First-principles data

vdW-DF-cx run on galena (PbS) finished: TO phonon frequency at Γ = 79.4 cm-1; vs observed: zone-centre TO phonon = 70 cm⁻¹ (far-infrared spectroscopy)
optB86b-vdW run on perovskite BaZrS₃ (space group #62) finished: heat of formation = -1.98 eV/atom
PBE+D3 run on tetragonal BaWO₄ (remark: of the electrons alone, at long wavelengths) finished: optical index n = 1.85, refractive index anisotropy (Δn) = 0.000225; vs observed: refractive index = 1.84
SCAN run on tetragonal PtHg₂ (space group #123) finished: heat of formation = -0.07 eV/atom; vs observed: formation enthalpy = -5.5 kcal/mol
r2SCAN0 run on monoclinic ZrCl₄ (space group #13) finished: theoretical lowest direct bandgap = 6.07 eV
r2SCAN0 run on xenotime TmPO₄ finished: heat of formation = -3.42 eV/atom; vs observed: formation enthalpy = -1965 kJ/mol (powder, 298.15 K, oxide-melt solution calorimetry)
B3LYP run on spinel Co₃O₄ (remark: the highest polar mode's) finished: TO phonon frequency at Γ = 655 cm-1
rev-vdW-DF2 run on η-AuSn₄ (space group #68) finished: unit-cell parameter a = 6.616 Å, unit cell dimension b = 11.847 Å, cell length c = 6.591 Å; vs observed: a = 6.516 Å (298 K, Bond X-ray diffractometry, on the paper's own axes)